PBE+D3(BJ) predicts that trigonal tellurium (space group No. 154) (-0.5% strain applied along the [1-100] axis) has a volume of 32 Å³/atom. In experiments on unstrained Te (P3121), the volume is 34.00 Å³/atom (diffraction).

DFT (PBE) predicts that cubic strontium zirconium oxide (external pressure of 7.5 GPa) has a volume of 14 Å³/atom. Experiment gives SrZrO3 (Pnma) at ambient pressure a volume of 13.79 Å³/atom (diffraction).